Crystal, Space group, Case, Method, Result, experimental value
rutile-type IrO2, -, "neutral O monovacancy, 24-atom cell, O-rich growth conditions", DFT-PBEsol, ΔEf 3.59 eV, -
Ca1 Mg2, P6_3/mmc, -, DFT-PBEsol, cell volume per atom 27.6 Å^3/atom, "volume = 28.74 Å³/atom (293 K, diffraction)"
Cd1 N2 Si1, R3m, "(11-20) facet, 6.3 Å thin film", DFT-PBEsol, VBM depth below vacuum 5.32 eV, -
K2NiF4-type Rb2MgF4, I4/mmm, "Na substituting for Mg, 1 in 5", DFT-PBEsol, energy of substitution 5.77 eV, -
Hf1 S2, -, two-dimensional structure, DFT (LDA), VBM depth below vacuum 6.41 eV, -
ordered In0.5Ga0.5BN2, I-4, "neutral In on the B site (site 2 of 2), 32-atom simulation cell", HSE06@PBE, calculated widest gap in the density of states around EF 3.456 eV; calculated electronic gap between occupied and empty levels 3.456 eV, -
YSc5N6, P-3m1, "neutral Sc vacancy (site 2 of 3), 36-atom cell", DFT-PBEsol, mean radial shift ⟨Δr⟩ of the defect's first neighbours (negative if inward) 0.164 Å; largest atomic shift in the host crystal 0.166 Å, -
Ba2 O6 Ru1 Sn1, Fm-3m, -, DFT-r2SCAN, largest local spin magnetic moment μ_spin 1.531 Bohr magnetons, -